MoRu intermetallic in P4/mmm, #123 | MACE-MPA-0 (machine-learned potential) (remark: without LO-TO splitting) | highest optical phonon frequency at Γ 113 cm⁻¹
RuGe2 (ruthenium germanide) in Fm-3m, #225, at the lattice parameters of RuCu2 | GGA-PBEsol (remark: without LO-TO splitting) | highest optical phonon frequency at Γ 233 cm⁻¹
2H-SiGe, -1.2% strain applied along the [0001] axis | r²SCAN (remark: without LO-TO splitting) | highest optical phonon frequency at Γ 420 cm⁻¹ [measured: Si0.5Ge0.5 (diamond-type random alloy, Fd-3m): highest zone-centre phonon 490 cm⁻¹ (film, 300 K, Raman scattering)]
Ti5W3C4 (titanium tungsten carbide) in R3m, #160 | PET-MAD-S 1.6 (machine-learned potential) (remark: without LO-TO splitting) | highest optical phonon frequency at Γ 665 cm⁻¹
hcp rhodium in P6_3/mmc, #194 | SCAN (remark: without LO-TO splitting) | highest optical phonon frequency at Γ 241 cm⁻¹
CuTlSSe in Pmm2 | GGA-PBEsol (remark: without LO-TO splitting) | highest optical phonon frequency at Γ 255 cm⁻¹
GaAlP2S8 in C2, #5 | GGA-PBEsol (remark: without LO-TO splitting) | highest optical phonon frequency at Γ 583 cm⁻¹
ZnCsAs3O6 in R3, #146 | GGA-PBEsol (remark: without LO-TO splitting) | highest optical phonon frequency at Γ 784 cm⁻¹